Simulation summary

HSE run on SnNaP (P6₃mc) finished: atomic volume = 25.6 Å³ per atom
r²SCAN run on RbBaTa2S6 (P-3m1) finished: atomic volume = 24.8 Å³ per atom
r²SCAN run on MgSiF₆ (P312) finished: atomic volume = 10.6 Å³ per atom
r2SCAN+rVV10 run on SeO₂ (Pm) finished: atomic volume = 15.5 Å³ per atom; vs experiment: SeO2 (P42/mbc): volume 14.65 Å³/atom (173 K, diffraction)
r²SCAN run on KAgPdF6 (I-4) finished: atomic volume = 14.8 Å³ per atom
r2SCAN+rVV10 run on CaSrSb (P4/nmm) finished: atomic volume = 33.8 Å³ per atom
r2SCAN+rVV10 run on AlCaGeH (P4/nmm) finished: atomic volume = 17.1 Å³ per atom
GGA-PBE run on ScSCl (Pmmn) finished: atomic volume = 27.2 Å³ per atom
r2SCAN+rVV10 run on VRb₃Cl₅ (P6₃/mcm) finished: atomic volume = 27.4 Å³ per atom
r²SCAN run on SmGa3Al (I-4m2) finished: atomic volume = 19.4 Å³ per atom
r2SCAN+rVV10 run on Ir₅Sb₃Te₅Se₂ (Cm) finished: atomic volume = 22.9 Å³ per atom
r2SCAN+U run on BaVO3 (I4/mcm) finished: atomic volume = 12.4 Å³ per atom